Computed values

At the Boltzmann transport with scattering in proportion to the density of states (r2SCAN's bands fitted to HSE06's, with spin-orbit coupling) level, Ba3MgS3Te2 (space group P63/m, No. 176) (temperature: 600, bands: hse06, doping: 19) shows a Seebeck coefficient at 600 K and an electron concentration of 10¹⁹ cm⁻³ (scattering rate proportional to the DOS) of -457 uV/K and a Seebeck coefficient at 600 K and a hole concentration of 10¹⁹ cm⁻³ (scattering rate proportional to the DOS) of 442 uV/K. At the r²SCAN level, SrNi3Sb3 (space group Pm-3) shows a mean atomic volume of 23 A^3/atom. According to r2SCAN+rVV10, BeS2Zn (space group I-42d, No. 122) (temperature: 300) has a lattice thermal conductivity along the most conductive direction at room temperature (BTE, r2SCAN) of 22.56 W m-1 K-1, an isotope-pure κph at room temperature, averaged over directions (BTE, r2SCAN) of 23.58 W m-1 K-1, a four-phonon contribution to the total scattering rate of heat-carrying phonons at room temperature (BTE, r2SCAN) of 7.2 %, a Λ50 at room temperature (phonon BTE, r2SCAN) of 263.7 nm, a κ_lat along the a axis at room temperature from the phonon Boltzmann equation in r2SCAN of 22.56 W m-1 K-1 and a κ_lat,b (300 K, BTE, r2SCAN) of 22.56 W m-1 K-1. According to TASK, B2Be2F4H3N3 (space group R3, No. 146) has a calculated difference between the minimum direct gap and the fundamental gap with the TASK functional of 0.00 eV. At the PBEsol level, C3NbW2 (space group P-6m2, No. 187) shows a formation energy from the elements of -0.3 eV per atom. According to r2SCAN+U, lithium metatitanate (space group Immm, No. 71) has a net magnetic moment μ of 0.0 μB per atom. At the r²SCAN level, GdN2Sc (space group R-3m, No. 166) (remark: the magnetic order is undecided) shows a net magnetic moment μ of 1.8 μB per atom. At the r²SCAN level, the (110) surface of Bi2CSr6 (space group Fm-3m, No. 225) shows a specific surface energy of 0.6 J/m2. Experiment gives ZnS (F-43m) a volume of 19.09 Å³/atom (diffraction). At the r2SCAN+rVV10 level, zinc blende ZnS shows a mean atomic volume of 19 A^3/atom. According to r2SCAN+rVV10, NdHO (space group F-43m) has a formation energy from the elements of -2.4 eV per atom. At the full matrix elements in PBEsol, on HSE06's bands level, Th3P4-type trititanium tetranitride (carriers: electrons) shows a full-matrix-element electron mobility of 420 cm² V⁻¹ s⁻¹. According to r2SCAN+rVV10, HfN4Sc3 (space group Cmmm, No. 65) has a minimum principal-axis plasma energy ħω_p,min of 5.08 eV, a plasma frequency anisotropy ωp,mid/ωp,max along the principal axes of 1, a solar absorption efficiency of a flat surface of 46 %, a daylight transmittance at a film thickness of 10 nm of 95 %, a −Re(ε)/Im(ε) at a wavelength of 633 nm of 0.00 and a power reflection coefficient at 633 nm of 1 %.